First-principles data

formula; symmetry; case; theory; remark; result; experiment
AlLuO6Y2; R-3; biaxially strained by +1% in the (10-10) plane; r2SCAN; -; "lowest optical phonon at the zone centre (negative if imaginary) 133.6 cm⁻¹; mean electronic relative permittivity 3.964; long-wavelength refractive index (mean over directions) 1.991"; -
GePtSi2Sr; Fmm2; -; TPSS; -; volume 19.3 Å³ per atom; -
TiTe2; P63mc; +4.5% biaxial strain in the (0001) plane, other dimensions held; rVV10; without LO-TO splitting; top optical phonon 228 cm⁻¹; -
ClHgI2; P1; -; HSE06+D3; -; "lattice constant a 7.012 Å; lattice constant b 7.317 Å; lattice constant c 7.645 Å; density 5.028 g/cm³; mean distance to the nearest neighbour 2.491 Å; mean distance from Cl to its nearest neighbour 2.326 Å"; -
BeS4Zn3; P-43m; -; LDA; -; energy of formation -0.96 eV per atom; -
La2O3; R-3c; -; HSE06; doubtful: it includes the strain energy of another functional's geometry; energy of formation -3.55 eV per atom; La2O3 (A-type (hexagonal), P-3m1): formation enthalpy -1793 kJ/mol (298.15 K, combustion calorimetry)
rhombohedral In2S4Zn; -; biaxially strained by +1.5% in the (0001) plane; HSE06+D3; -; calculated band gap 1.22 eV; unstrained In2S4Zn (R3m): band gap 2.99 eV (single crystal, 91 K, optical absorption)
Ag2AuMg3Pd6; C2/m; biaxially strained by +1.6% in the (001) plane; PBEsol; -; volume 15.8 Å³ per atom; -
CaGaMgSr; F-43m; -; HSE06; without LO-TO splitting; top optical phonon 186 cm⁻¹; -
AlGaNP; R3m; biaxially strained by +0.5% in the (0001) plane; PBEsol; -; lowest optical phonon at the zone centre (negative if imaginary) 115.9 cm⁻¹; -
CV2; P-3m1; uniaxial [11-20] strain of +1.2%; GFN1-xTB (tight binding); -; lowest optical phonon at the zone centre (negative if imaginary) 146.7 cm⁻¹; -
IrPt3; Pm-3m; -; BLYP; -; density of states within about 0.2 eV of the Fermi level 1.527 states/eV per atom; -